DFT results

compound & symmetry & system & theory & remark & result & lab value \\
\hline
Hf3ZrS5Te3 & Pm & neutral Hf vacancy (4-fold site), 24-atom cell & r2SCAN+D3(BJ) & - & net spin magnetization integrated over the cell 0.000 Bohr magnetons; max. atomic spin moment m$_s$ 0.000 Bohr magnetons & - \\
Ga$_5$Ge & Cmmm & (010)-oriented surface, 6.0 Å thick layer & HSE06 & - & theoretical VBM–CBM gap 0.0 eV & - \\
sodium orthotitanate & P$\bar{1}$ & neutral interstitial O (O$_{i}$), 36-atom simulation cell, with respect to the elemental phases & HSE06 & doubtful: it includes the strain energy of another functional's geometry & formation energy 0.3 eV & - \\
La4Pd4Zn3Sn & Pm & - & PET-MAD-S 1.6 (machine-learned potential) & - & incompressibility 66 GPa & - \\
lead(II) carbonate & R32 & - & r²SCAN & - & cell volume per atom 15 Å^3/atom & PbCO3 (Pnma): volume = 13.54 Å³/atom (diffraction) \\
AlNOZn & Pca2$_1$ & (100)-oriented surface, 13.7 Å thick layer & LDA+U & - & ionization potential 5.8 eV & - \\
La3Pt2NiSn3 & - & (10-10) film, about 13 Å thick (on the ordered crystal's own axes) & HSE06 & - & D(E) averaged from about 0.2 eV below to about 0.2 eV above E$_F$ 0.392 states/eV per atom & - \\
AlBaPdSr & R3m & (11$\bar{2}$0)-oriented surface, 8.8 Å thick layer & r2SCAN+D3(BJ) & - & surface energy 0.7 J m-2 & - \\